First-principles data

When CrO$_{4}$Sb (#63) is calculated with PET-OMat-S+D3(BJ) (machine-learned potential) (remark: not the ground state), the isotropic shear modulus μ (Hill approximation) is 38.39 GPa, the modulus of elasticity (Hill average) is 99.89 GPa, the polycrystalline Poisson's ratio ν (Hill average) is 0.301, the longitudinal wave velocity of the polycrystalline aggregate is 5.061 km s⁻¹, the v$_{t}$ (polycrystal) is 2.700 km s⁻¹ and the Θ$_{D}$ (elastic) is 387.0 K. When inverse perovskite AlNTi$_{3}$ is calculated with r2SCAN meta-GGA, the frequency of the lowest Γ-point optical mode (negative values denote imaginary frequencies) is 145.2 cm-1. When Al2PAs (Cm) is calculated with r2SCAN meta-GGA, the calculated energy band gap is 1.7 eV. When Si4GeSn3 (Cm) (+2.4% biaxial strain in the (001) plane) is calculated with GGA-PBE, the cell volume per atom is 27 A^3/atom. When Mn3SnC (Pm-3m) (+2% biaxial strain in the (001) plane) is calculated with DFT-LDA, the magnetization M is 0.7 μ_B/atom. When unstrained Mn3SnC (perovskite, Pm-3m) is measured, the saturation moment per atom is 0.42 μB (ferromagnetic, per Mn atom). When BrPSc$_{2}$ (#46) (lattice fixed to that of In$_{2}$PBr) is calculated with GGA-PBEsol, the nearest-neighbor distance averaged over all atoms is 2.585 Å and the first-shell ⟨d⟩ at the Sc site is 3.207 Å. We ran GGA-PBEsol on CaF2-type CoSi$_{2}$ and found that its density of states within about 0.2 eV of the Fermi energy is 0.343 states/eV per atom and its ⟨v$_{F}$⟩ is 7.486 10⁵ m/s. When In2ScAlN4 (Cm) (-1% uniaxial strain along [100]) is calculated with GGA-PBE, the direction-averaged hole mass m$_{h}$ (harmonic mean) is 1.315 m₀, the total energy per atom referenced to zero strain is 0.752 meV per atom and the applied uniaxial stress (σ > 0 for tension) is -1.659 GPa. When SnZnGe2N4 (Cm) is calculated with GGA-PBEsol, the calculated energy band gap is 0.2 eV. We ran HSE06@PBE on GeHfN$_{8}$Si$_{4}$ (#82) (under uniaxial strain of +1.5% in the [001] direction, other dimensions fixed) and found that its calculated minimum vertical band gap is 3.828 eV. When Tl3Al (P-6m2) is calculated with PW91, the ⟨v$_{F}$⟩ is 8.545 10⁵ m/s. We ran r2SCAN meta-GGA on GaIn$_{5}$N$_{6}$ (#156) (under uniaxial strain of -3% in the [11-20] direction, other dimensions fixed) and found that its total energy per atom referenced to zero strain is 10.47 meV per atom and its applied uniaxial stress (σ > 0 for tension) is -7.324 GPa. We ran GGA-PBEsol on N$_{3}$NbTaTi (#44) (-0.5% uniaxial strain parallel to [010]) and found that its density of states within about 0.2 eV of the Fermi energy is 0.397 states/eV per atom, its total energy per atom referenced to zero strain is 0.556 meV per atom and its applied uniaxial stress (σ > 0 for tension) is -3.476 GPa. When La2V2O7 (Fd-3m) is calculated with GGA-PBEsol, the volumetric mass density is 6.036 g/cm3, the nearest-neighbor distance averaged over all atoms is 2.027 Å, the lattice constant a is 10.27 Å and the mean bond length between the La site and its 2 nearest neighbours is 2.223 Å. We ran PET-MAD-S 1.6 (machine-learned potential) on Hg2SSe (P-4m2) (+1% uniaxial strain along [001]) and found that its cell volume per atom is 28 A^3/atom. We ran GGA-PBE on Ge$_{8}$S$_{3}$Se$_{2}$Te$_{3}$ (#12) (external pressure of 4.5 GPa) and found that its cell volume per atom is 22 A^3/atom. We ran r2SCAN meta-GGA on Ba$_{2}$BiNbO$_{6}$ (#38) (external pressure of 5 GPa) (remark: doubtful: the k-mesh, or the interpolation on it, may be too coarse) and found that its largest O–ligand distance in the first coordination shell is 2.213 Å and its relative change in volume ΔV/V$_{0}$ is -6.061 %. When a sheet of In2SeS (+1.5% biaxial strain in its plane) is calculated with HSE06@PBE (remark: doubtful), the IP is 6.6 eV. We ran GGA-PBE on an ultrathin sheet of HfS$_{2}$Se$_{2}$Ti and found that its nearest-neighbor distance averaged over all atoms is 2.519 Å, its thickness d from the bottommost to the topmost atom is 3.260 Å, its lattice constant a is 3.591 Å, its b is 6.233 Å and its mean bond length between the Hf site and its 6 nearest neighbours is 2.621 Å. We ran r2SCAN meta-GGA on TiSi3O8 (C2/m) and found that its frequency of the lowest Γ-point optical mode (negative values denote imaginary frequencies) is 144.0 cm-1, its average electronic part of the relative permittivity is 4.200 and its direction-averaged n(0) is 2.049. When antifluorite Be$_{2}$C is calculated with r2SCAN meta-GGA, the cell volume per atom is 7 A^3/atom. As measured, it has a volume of 6.77 Å³/atom (diffraction). We ran MACE-MPA-0 (machine-learned potential) on AuInNi$_{2}$Sb (#156) (remark: without LO-TO splitting) and found that its highest Γ-point phonon frequency is 201 cm-1. We ran MACE-MPA-0 (machine-learned potential) on GeMg$_{4}$O$_{8}$Sn (#156) and found that its elastic stiffness c44 is 38.22 GPa, its polycrystalline Poisson's ratio ν (Hill average) is 0.335, its longitudinal wave velocity of the polycrystalline aggregate is 6.114 km s⁻¹, its v$_{t}$ (polycrystal) is 3.049 km s⁻¹ and its Θ$_{D}$ (elastic) is 444.8 K. When MgS$_{4}$Zn$_{3}$ (#156) (-1.2% uniaxial strain parallel to [0001]) is calculated with PET-MAD-S 1.6 (machine-learned potential), the total energy per atom referenced to zero strain is 0.989 meV per atom and the applied uniaxial stress (σ > 0 for tension) is -1.288 GPa.